compound; space group; system; theory; remark; result; measured
Ru₂CoAgAl₄; R3̄m; neutral vacancy on the Al sublattice (14-fold site), 32 atoms per supercell, pure elements as reference; HSE06; doubtful: it includes the strain energy of another functional's geometry; formation energy 2.70 eV; -
Ge₂SbTe₄; C2/m; (110)-oriented surface, d_slab = 7.8 Å; LDA; -; calculated band gap 0.00 eV; -
Au4Al; P213; -; r²SCAN; -; volume 17.0 Å³ per atom; volume = 16.59 Å³/atom (diffraction)
MoN; Pm-3m; neutral N vacancy, 24-atom cell, Mo-rich; HSE06; doubtful: it includes the strain energy of another functional's geometry; formation energy 1.94 eV; -